At the SevenNet-l3i5 (machine-learned potential) level, a substitutional P impurity at the N site (site 5 of 6) in GaAl2N3 (No. 156) (1 in 24) shows a substitution energy of 3.3 eV.
According to LDA (VWN), an atomically thin sheet of BiSbSe3 (No. 160) (2 layers) (remark: doubtful: it includes the strain energy of another functional's geometry) has a cleavage energy of 0.3 J/m².
According to PBE, a substitutional Al impurity at the Sn site in Ag2InSn (No. 123) (25% Al) has a density of states within about 0.4 eV of the Fermi level of 0.360 states/eV per atom.
At the PBE level, the (110) surface of chalcopyrite AgGaSe2 (No. 122) (8.6 Å film) shows an ionization energy of 5.7 eV.
At the PET-OMat-S (machine-learned potential) level, a neutral H interstitial in Ge3Si3N8 (P-6) (28-atom cell, from the pure elements) shows a formation energy of 1.1 eV.
At the SevenNet-l3i5 (machine-learned potential) level, IrCuAl3 (No. 156) shows an elastic constant C44 of 37.62 GPa, a Poisson's ratio (Hill average) of 0.354, a longitudinal speed of sound in a polycrystal of 5.322 km/s, a transverse speed of sound in a polycrystal of 2.530 km/s and an elastic Debye temperature of 340.2 K.
At the revPBE+D3 level, a (0001) film of MgSnO3 (about 10 Å thick, with Ca for the outermost Mg) shows an ionization energy of 3.4 eV.
At the HSE06@PBE level, RbAuBr3 (No. 12) shows a computed smallest direct gap of 1.416 eV.
According to revTPSS, a neutral Al-site vacancy (next to 3 P and 1 Sb) in In4Al2PSb5 (No. 156) (36-atom cell) has a computed gap between filled and empty levels of 0.000 eV.
According to PBE+D3(BJ), a substitutional Cd impurity at the Al site (site 2 of 2) in InAl3As4 (No. 139) (1 in 12) (remark: doubtful: it includes the strain energy of another functional's geometry) has a substitution energy of 0.8 eV.
According to PBEsol, L12 TiCo3 (Pm-3m) has a mean Fermi velocity of 2.420 10⁵ m/s and a largest spin moment on one atom of 1.110 μB.
According to PBE, the (110) surface of RuFe2Ni (P4/mmm) (8.4 Å film) has a magnetic moment of 1.7 μB per atom.
According to PBEsol, a neutral Te interstitial in V2NbTe6 (C2/m) (27-atom cell) has a largest shift of a host atom of 2.994 Å.
According to PBEsol, the (11-20) surface of HgCd2ZnO4 (No. 156) (6.9 Å film) has a computed smallest direct gap of 0.816 eV.
According to PBE+D3, neutral Sn on the In site (site 2 of 3) in Au2In3Sn (No. 160) (24-atom cell, from the pure elements) (remark: doubtful: it includes the strain energy of another functional's geometry) has a formation energy of 0.3 eV.
According to PBE+rVV10L, an atomically thin sheet of 3R-TaS2 (2 layers) has a cleavage energy of 0.3 J/m².
At the HSE03 level, the (110) surface of NbAs (I41md) (3.6 Å film) shows a computed band gap of 0.0 eV. As measured, bulk NbAs (I41md) has a band gap of 0 eV (metallic, no gap).
At the PBE+D3(BJ) level, an atomically thin sheet of 2H-WSSe (1 layer) shows a cleavage energy of 0.6 J/m².
According to revPBE, the (100) surface of TiVGe2Si2 (C2) (6.3 Å film) (remark: doubtful: it includes the strain energy of another functional's geometry) has a surface energy of 1.5 J/m².
At the r2SCAN level, the (110) surface of rokühnite (H4FeO2Cl2) (17.3 Å film) (remark: doubtful: the cell isn't fully relaxed) shows a largest spin moment on one atom of 3.646 μB.
According to PBE, a neutral I-site vacancy in Li4NI (No. 166) (24-atom cell) (remark: doubtful) has a net spin moment of the cell of 0.111 μB and a largest spin moment on one atom of 0.001 μB.
At the PBE level, the (100) surface of CaPd2Ge2 (No. 139) (6.5 Å film) shows a mean distance to the nearest neighbour of 2.606 Å, a distance between the film's outermost nuclei of 4.628 Å and a shortest distance between two atoms of 2.438 Å.
At the rVV10 level, a sheet of 2H-PbI2 (P-3m1) (2 layers) shows an electron affinity of 4.1 eV.
At the MACE-MPA-0 (machine-learned potential) level, the (010) surface of IrNiSi2 (No. 26) (6.0 Å film) shows a surface energy of 2.4 J/m².
According to PBE, the (110) surface of chalcopyrite CuInSe2 (I-42d) (8.3 Å film) has a mean distance to the nearest neighbour of 2.440 Å, a distance between the film's outermost nuclei of 6.727 Å and a shortest distance between two atoms of 2.338 Å.
At the PBEsol level, a substitutional Li impurity at the Ag site in B11 TiAg (No. 129) (1 in 16) shows a substitution energy of 0.0 eV.
At the PBE level, a neutral Si-on-Mg antisite in Mg4SnSiO8 (F-43m) (28-atom cell) (remark: doubtful: the cell isn't fully relaxed) shows a net spin moment of the cell of 0.873 μB and a largest spin moment on one atom of 0.209 μB.
According to PBE, the (110) surface of In4Se3 (No. 58) (9.3 Å film) has a computed smallest direct gap of 0.278 eV. Measurements on bulk In4Se3 (Pnnm) find a band gap of 0.65 eV.
According to PBEsol, neutral Ga on the Te site in a sheet of GaTe (36-atom cell) has a height between the outermost atoms of 5.039 Å, a mean outward shift of the defect site's first shell of neighbours of 0.063 Å and a largest shift of a host atom of 0.090 Å.
According to PBE, the (100) surface of CuGaS2 (No. 31) (5.7 Å film) has a surface energy of 0.3 J/m².
According to PBEsol, the (11-20) surface of Cd2SSe (R3m) (6.3 Å film) has an electron affinity of 4.1 eV.
According to r2SCAN, the (100) surface of SrCaTi2O6 (I-42m) (10.8 Å film) has an electron affinity of 3.5 eV.